{"formula": "FeNi7O8", "sg": "I4/mmm, no. 139", "xc": "r2SCAN+U", "volume [Å3/atom]": 9.3}
{"formula": "Ni5Co", "sg": "P4/mmm, no. 123", "xc": "r²SCAN", "volume [Å3/atom]": 10.5}
{"formula": "ThSr4O4N", "sg": "I4/mmm, no. 139", "xc": "r2SCAN+rVV10", "volume [Å3/atom]": 16.9}
{"formula": "V3Si5As", "sg": "C2, no. 5", "xc": "r2SCAN+rVV10", "volume [Å3/atom]": 12.7}
{"formula": "ilmenite-type TaLiO3", "sg": "R-3, no. 148", "xc": "r²SCAN", "volume [Å3/atom]": 11.2, "measured": "TaLiO3 (R3c): volume 10.56 Å³/atom (diffraction)"}
{"formula": "Ag8Te", "sg": "P4/nmm, no. 129", "xc": "r2SCAN+rVV10", "volume [Å3/atom]": 19.2}
{"formula": "Sc2NiGa2", "sg": "Amm2", "xc": "r²SCAN", "volume [Å3/atom]": 17.1}
{"formula": "Be4W3Ti3Si2", "sg": "Amm2, no. 38", "xc": "r²SCAN", "volume [Å3/atom]": 12.7}
{"formula": "LiY2Rh2", "sg": "P4/mbm", "xc": "GGA-PBEsol", "volume [Å3/atom]": 20.1}
{"formula": "ScWMn2", "sg": "Fm-3m", "xc": "GGA-PBEsol", "volume [Å3/atom]": 13.6}
{"formula": "Ag2BaSiS4", "sg": "I-42m, no. 121", "xc": "HSE", "volume [Å3/atom]": 23.3}
{"formula": "HfNbAl2", "sg": "I4/mmm", "xc": "r²SCAN", "volume [Å3/atom]": 17.6}
{"formula": "In", "sg": "Fm-3m", "xc": "r2SCAN+rVV10", "volume [Å3/atom]": 25.6, "measured": "In (I4/mmm): volume 25.49 Å³/atom (diffraction)"}
{"formula": "Zn4CuS4Cl", "sg": "P2_13, no. 198", "xc": "r2SCAN+rVV10", "volume [Å3/atom]": 19.6}
{"formula": "Cu2HfAs2", "sg": "P-3m1, no. 164", "xc": "r2SCAN+rVV10", "volume [Å3/atom]": 16.7}
{"formula": "Re3Rb2N6H", "sg": "P6_3/mcm, no. 193", "xc": "r2SCAN+rVV10", "volume [Å3/atom]": 12.7}
{"formula": "Mg4CN4", "sg": "Pnma, no. 62", "xc": "HSE", "volume [Å3/atom]": 11.1}
{"formula": "V5PtNa18Cl36", "sg": "P-1, no. 2", "xc": "HSE", "volume [Å3/atom]": 27.8}
{"formula": "VTi8B18", "sg": "P6/mmm, no. 191", "xc": "r²SCAN", "volume [Å3/atom]": 8.4}
{"formula": "Ta2CaO6", "sg": "R3, no. 146", "xc": "r²SCAN", "volume [Å3/atom]": 13.1, "measured": "Ta2CaO6 (Pnma): volume 12.41 Å³/atom (diffraction)"}
{"formula": "Al2PtMgO6", "sg": "P-1, no. 2", "xc": "r²SCAN", "volume [Å3/atom]": 9.6}
{"formula": "Pt6Nb2B", "sg": "I4/mcm, no. 140", "xc": "r2SCAN+rVV10", "volume [Å3/atom]": 15.2}
{"formula": "Pb2In2PdNa", "sg": "Cmcm, no. 63", "xc": "r²SCAN", "volume [Å3/atom]": 25.6}
{"formula": "TiBi2O5", "sg": "P1, no. 1", "xc": "r²SCAN", "volume [Å3/atom]": 15.5}